| Crystal | Space group | Case | Functional | Result | measured |
|---|---|---|---|---|---|
| BaLa2Si2O8 | R-3 | - | DFT-r2SCAN | calculated band-gap energy 4.80 eV | - |
| Ba3Sc2O6 | I4/mmm | - | DFT-r2SCAN | shear modulus of elasticity 49 GPa; E-modulus 126 GPa | - |
| cubic Cu2LiSi | Fm-3m, No. 225 | - | DFT-PBEsol | V/N 11.4 A^3/atom | volume = 12.04 Å³/atom (diffraction) |
| orthorhombic B6LiSi11 | Cmce, No. 64 | - | DFT-r2SCAN | calculated band-gap energy 0.19 eV | - |
| orthorhombic palladium diselenide | - | - | r²SCAN+rVV10 | V/N 21.9 A^3/atom | volume = 21.20 Å³/atom (diffraction) |
| orthorhombic Cu3S3SeV | Pmn21, No. 31 | - | r²SCAN+rVV10 | shear modulus of elasticity 24 GPa; E-modulus 65 GPa | - |
| Mo2Si2O7 | P-31m | - | r²SCAN+U, Reuss's bound at 300 K | Reuss-averaged bulk modulus at 300 K from r2SCAN with a Hubbard U correction 143.8 GPa | - |
| monoclinic Fe4Ga11Ge | P2/m, No. 10 | double counting: fixed, bands: r2scan, kelvin: 600 | r²SCAN+DMFT at 600 K with a fixed double counting | relative resistivity variation (assumed scattering rate 1/τ → 0.1/τ) 56 % | - |
| trigonal MoO9Te3 | P31c, No. 159 | - | r²SCAN+rVV10 | V/N 13.8 A^3/atom | - |
| orthorhombic B4ScTa | Immm, No. 71 | - | DFT-r2SCAN | net magnetization 0.00 Bohr magnetons per atom | - |
| orthorhombic AsBaO4Tl | Pnma, No. 62 | - | DFT-r2SCAN | calculated density 6.57 g/cm3; decomposition energy (negative if stable) 9 meV atom⁻¹; cohesive energy Ec 4.63 eV/atom | - |
| tetragonal GaSi2Sn2 | I-4, No. 82 | - | r²SCAN+rVV10 | Drude plasma frequency for E ∥ a 4.00 eV; plasma frequency along the b axis 4.00 eV; c-axis plasma frequency 4.22 eV; largest principal value of the plasma frequency tensor 4.22 eV | - |
| orthorhombic Ag2SiTe3 | Cmc21, No. 36 | temperature: 600, bands: hse06, carriers: holes, doping: 19 | AMSET without the carriers' screening of phonons (r²SCAN's bands fitted to HSE06's, with spin-orbit coupling) | Seebeck coefficient calculated with AMSET at 600 K and a hole concentration of 10¹⁹ cm⁻³ 371 μV K⁻¹; (S²σ)_max for hole doping (AMSET, T = 600 K) 19.2 μW/(cm K²); AMSET best-axis power factor S²σ at optimal hole doping at 600 K 25.5 μW/(cm K²); ratio of the maximum p-type power factor along the best axis to the worst-axis power factor at the same carrier concentration (AMSET, 600 K) 2.9; p-type zT_max at 600 K for an assumed κ_lat 0.62 | - |
| tetragonal KPt2Zn2 | I4/mmm, No. 139 | - | r²SCAN, from the optical spectrum | free-carrier plasma frequency ωp 5.00 eV | - |
| monoclinic AlMoO4 | C2/m, No. 12 | temperature: 300 | DFT-r2SCAN | lattice contribution to the c-axis thermal conductivity at 300 K from Boltzmann transport theory at the r2SCAN level 21.68 W m-1 K-1 | - |
| triclinic Bi4Pb5Se2Sn2Te11 | P-1, No. 2 | temperature: 600, bands: hse06 | Boltzmann transport at a constant relaxation time (r²SCAN's bands fitted to HSE06's, with spin-orbit coupling) | Seebeck coefficient α (no doping, 600 K) -174 μV K⁻¹ | - |
| monoclinic Cs2Hf2KMo2N8Rb | P21, No. 4 | - | DFT-HSE06 | calculated Eg^dir 2.87 eV; calculated density 5.36 g/cm3 | - |
| Sc3P2S | P63/mmc | - | DFT-r2SCAN | net magnetization 0.00 Bohr magnetons per atom | - |
| monoclinic dinickel trioxide (Ni2O3) | P2/m, No. 10 | - | r²SCAN+U | calculated density 5.44 g/cm3; decomposition energy (negative if stable) 80 meV atom⁻¹ | Ni2O3 (phase not stated): density = 4.8 g/cm³ |
| monoclinic As3Cs2In2 | C2/m, No. 12 | - | DFT-r2SCAN | calculated density 4.72 g/cm3; decomposition energy (negative if stable) 56 meV atom⁻¹; cohesive energy Ec 2.61 eV/atom | - |
| hexagonal HOSc | P63mc, No. 186 | - | r²SCAN+rVV10 | V/N 9.8 A^3/atom | - |
| orthorhombic Co2Ni | Cmcm, No. 63 | - | DFT-r2SCAN | calculated density 9.24 g/cm3; decomposition energy (negative if stable) 15 meV atom⁻¹; cohesive energy Ec 4.68 eV/atom; N(EF) 0.68 per eV per atom | - |
| tetragonal Bi2Cl3O3Y | P4/nmm, No. 129 | wavelength: 248, thickness: 2000, diameter: 80, bias: 5, gap: HSE06, bands: semilocal | a photodiode's simulation (drift-diffusion, with HSE06's gap and AMSET on r²SCAN's bands) | bandwidth (BW) as a photodiode 1.71 GHz; quantum efficiency at a wavelength of 248 nm 100 %; bandwidth-efficiency product 1.71 GHz; photodiode saturation current density 328.4 A/cm² | - |
| Mo2CrHg3B6P12 | P-62m | - | DFT-HSE06 | V/N 14.5 A^3/atom | - |